At the PBEsol level, rhombohedral In$_3$Al$_2$NP$_4$ [No. 160] shows a formation energy from the elements of -0.28 eV atom⁻¹.
Experiment gives Mo2S3Se (alloy, P63/mmc) an optical gap of 1.79 eV (1 layer, photoluminescence). At the optB88-vdW level, Mo2S3Se [R3m] shows a theoretical band gap of 0.69 eV.